When Al₃RuHf₂ (P6₃/mmc, #194) (+3.6% axial strain in the [112̄0] direction) is calculated with HSE06, the atomic volume is 17.0 A^3/atom.

Measurements on unstrained Mo3Te4 (trigonal Chevrel phase, R-3) find a = 10.179, c = 11.674 Å (hexagonal setting, diffraction). We ran r2SCAN on Mo₃Te₄ (R3̄, #148) ((112̄0) in-plane biaxial strain of +0.8%) and found that its cell length c is 11.99 Å, its volumetric mass density is 7.107 g/cc, its avg. NN distance r_NN is 2.715 Å, its shortest Te nearest-neighbour distance is 2.739 Å, its longest Te–neighbour distance in the first coordination sphere is 2.910 Å and its (112̄0) out-of-plane strain is -0.822 %.

When C₆H₁₂ (P2₁/c, #14) (at 1 gigapascals) is calculated with DD-RSH-CAM, the calculated energy band gap is 10.63 eV.

When In2Al5Sb6As (R3m) is calculated with PET-MAD-S 1.6+D3(BJ) (machine-learned potential), the E_f is -0.23 eV/atom.

When Hf3ZrO2 (C2/m) is calculated with r2SCAN+D3(BJ) (remark: doubtful: it includes the strain energy of another functional's geometry), the E_f is -1.94 eV/atom.

When C₅H₅NO₃S (P2₁/c, #14) (at 2 gigapascals) is calculated with r2SCAN+D3(BJ) (remark: without LO-TO splitting), the ω_max(Γ) is 3284 cm^-1.

We ran PBEsol on Ni₃Co₅ (Cmmm, #65) and found that its density of states within about 0.2 eV of the Fermi energy is 1.096 states/eV per atom, its near-E_F spin polarization is -71.84 % and its maximum local spin moment is 1.636 μB.

When Al₆Ni₅ (Immm, #71) is calculated with r2SCAN, the R(589 nm) is 40.32 %, the refractive index n (λ = 589 nm) is 2.174, the extinction coefficient k at 589 nm is 2.120, the refractive index n (λ = 193 nm) is 1.696 and the extinction coefficient k at 193 nm is 2.388.

We ran r2SCAN on PtTa₇ (I4/mmm, #139) and found that its calculated energy band gap is 0.00 eV.

We ran SCAN+rVV10 on NbSc₂As₃ (I4/mmm, #139) (remark: doubtful: the cell isn't fully relaxed) and found that its calculated energy band gap is 0.00 eV.

We ran HSE06 on Al₂AgS₄ (P4̄2m, #111) ((001) in-plane biaxial strain of +1.5%) and found that its atomic volume is 22.5 A^3/atom.

We ran rVV10 on C6H14Te5 (C2) (at 3 GPa) and found that its hole effective mass m_h* harmonically averaged over directions is 1.107 m0.